Calculated properties

C13H19NO4S (P2_1) by r2SCAN+rVV10 => mean electron mass 24.00 m_e
V6CoAl intermetallic (Pm-3) by r²SCAN => colour CIELAB (L*) 85, colour CIELAB (a*) 1, colour CIELAB (b*) 2, colour CIELAB (C*) 2
YbGa4Ge2 (I4cm) by r²SCAN => electrons per atom (filled shells, Ga 4p) 2.0, band centre from the Fermi level (filled shells, Ga 4p) -3.90 eV, electrons per atom (filled shells, Ge 4s) 1.3, band centre from the Fermi level (filled shells, Ge 4s) -8.51 eV, electrons per atom (filled shells, Ge 4p) 2.5, band centre from the Fermi level (filled shells, Ge 4p) -3.57 eV
sodium erbium sulfide NaErS2 (R-3m) by r²SCAN => nearest neighbours (Er–S) 2.72 Å, nearest neighbours (Na–S) 2.90 Å
copper magnesium vanadium oxide Cu3MgV4O14 (P1) by r²SCAN => effective density of valence states at 300 K 7.8e+20 per cm³, distance to the next valence band of its spin 0.01 eV, distance to the valence top of the other spin 0.05 eV
Ta3Ru2 intermetallic (P4/mmm) by r²SCAN => electrons per atom (filled shells, Ta 5d) 3.9, band centre from the Fermi level (filled shells, Ta 5d) -3.12 eV, electrons per atom (filled shells, Ru 4d) 7.3, band centre from the Fermi level (filled shells, Ru 4d) -3.62 eV
niobium nickel selenide NbNi2Se3 (P2_1/m) by r2SCAN+rVV10 => interband ε2 (3 eV) 12, interband ε2 (5 eV) 5.2
Zr3Cu2Zn3 intermetallic (P-62m) by r²SCAN => volume 17.2 Å³/atom
HfCo2Ni (P4/mmm) by r²SCAN => states at the Fermi level per eV per atom of its element (Hf 5d) 0.20, states at the Fermi level per eV per atom of its element (Co 3d) 0.78, states at the Fermi level per eV per atom of its element (Ni 3d) 0.13
Y5SbSe4 (Immm) by r2SCAN+rVV10 => energy of formation -1.91 eV/atom
C11H11BrN2O2 (P2_1) by r2SCAN+rVV10 shifted to the HSE06 gap => refractive index at long wavelengths 1.89, electronic permittivity 3.57, refractive index at 589 nm 2.02, birefringence at long wavelengths 0.562, birefringence at 589 nm 0.750, onset of direct absorption at 1 per μm 2.44 eV
Ba3In2 intermetallic (C2/c) by r²SCAN => absorption of a small sphere in water (400 to 700 nm) 26 μm²/μm³, absorption of a small sphere in water (700 to 1350 nm) 7.4 μm²/μm³
Er4O3Br4 (Pmm2) by r2SCAN+rVV10 (remark: 4f levels left out) => energy above hull 0.0 meV/atom, density 7.46 g/cm³
Zr2Nb3W (R-3m) by r²SCAN => resistivity times mean free path along worst axis 8.48 ×10⁻¹⁶ Ω m²
Sc5RhPt4 intermetallic (P4/mmm) by r²SCAN => shear modulus 43.4 GPa, Young's modulus 119 GPa, Poisson ratio 0.37, density 10.5 g/cm³, hydrostatic bulk modulus 151 GPa, universal anisotropy index 0.57
Hf12In3Bi intermetallic (P4/mmm) by r²SCAN => states at the Fermi level per eV per atom of its element (Hf 5d) 0.68, states at the Fermi level per eV per atom of its element (In 5s) 0.007, states at the Fermi level per eV per atom of its element (In 5p) 0.16, states at the Fermi level per eV per atom of its element (Bi 6s) 0.016, states at the Fermi level per eV per atom of its element (Bi 6p) 0.15
PtAgZn2 intermetallic (Pmmm) by r²SCAN => colour CIELAB (L*) 83, colour CIELAB (a*) 5, colour CIELAB (b*) 15, colour CIELAB (C*) 16
Y4ScAg5 (P4/mmm) by r²SCAN => permittivity at 633 nm (ε1) -3.5, permittivity at 633 nm (ε2) 6.4
manganese rhodium arsenide MnRhAs2 (Pmc2_1) by r²SCAN => field gradient Vzz (Mn) -2.22 ×10²¹ V/m², field gradient's asymmetry (Mn) 0.26, quadrupole coupling size (Mn) 17.7 MHz, highest NQR line (Mn) 5.24 MHz, field gradient Vzz (Rh) -1.60 ×10²¹ V/m², field gradient's asymmetry (Rh) 0.99
potassium calcium neptunium selenide K3Ca2NpSe6 (C2/m) by r2SCAN+rVV10 => nearest neighbours (Np–Se) 2.78 Å, nearest neighbours (Ca–Se) 2.96 Å, nearest neighbours (K–Se) 3.23 Å
La2Zn4Al3Sn intermetallic (P-4m2) by r²SCAN => states at the Fermi level per eV per atom of its element (La 5d) 0.45, states at the Fermi level per eV per atom of its element (La 4f) 0.11, states at the Fermi level per eV per atom of its element (Zn 3d) 0.009, states at the Fermi level per eV per atom of its element (Al 3p) 0.26, states at the Fermi level per eV per atom of its element (Sn 5s) 0.094, states at the Fermi level per eV per atom of its element (Sn 5p) 0.21
C12H12N2 (P-1) by r2SCAN+SOC => r2SCAN gap with the coupling 3.17 eV
cesium iodide CsI2 (I4/mmm) by r2SCAN+rVV10 shifted to the HSE06 gap => onset of direct absorption at 10 per μm 2.14 eV, direct absorption at 589 nm 0.00 per μm, efficiency of an ideal solar cell 0.5 μm thick by direct absorption 19.4 %
gillespite II (BaFeSi4O10) by HSE => calculated band gap 4.11 eV
MgCu2-type BaRh2 by r²SCAN (remark: metallic, and in good metals electrons carry most of the heat) => bulk over shear modulus 3.38, longitudinal sound speed 3.95 km/s, transverse sound speed 1.82 km/s, mean sound speed 2.05 km/s, Debye temperature 224 K, minimum lattice thermal conductivity 0.57 W/(m K); vs experiment: Debye temperature 178 K (calorimetric, T³ term of the low-temperature heat capacity)
zinc aluminum chloride ZnAl2Cl8 (C2/m) by r2SCAN+rVV10 => mean electron mass 0.93 m_e
indium titanium molybdenum oxide InTiMoO6 (P4_2nm) by r2SCAN+U => distance to the next valence band of its spin 0.00 eV
Co4Zn5 intermetallic (I4/mmm) by r²SCAN => bulk modulus 138 GPa
Ba(AsF6)2 (P1) by GW (G0W0@r2SCAN) => calculated least direct gap 11.10 eV, quasiparticle weight at valence top 0.81, quasiparticle weight at conduction bottom 0.87, calculated band gap with spin-orbit coupling 11.04 eV, calculated least direct gap with spin-orbit coupling 11.10 eV
Rh (P63/mmc) by r²SCAN => mean interband ε2 from 800 to 2500 nm 98
aluminum neptunium oxide AlNpO3 (R-3c) by r2SCAN shifted to the HSE06 gap => refractive index at long wavelengths 2.13, electronic permittivity 4.54, refractive index at 589 nm 2.20, birefringence at long wavelengths 0.015, birefringence at 589 nm 0.024, Abbe number 15
Ca5Si3F (I4/mcm) by r²SCAN => bulk modulus 49 GPa